Calculated properties

[AM05] ordered Mg0.75Zn0.25O (P-6m2, hexagonal): atomic volume = 11.4 Å^3/atom
[LAK] α-Sn, (110) in-plane biaxial strain of +1%, no out-of-plane cell relaxation: calculated band gap Eg = 0.00 eV; vs experimental value: unstrained Sn (Fd-3m): band gap 0 eV (at an unstated temperature)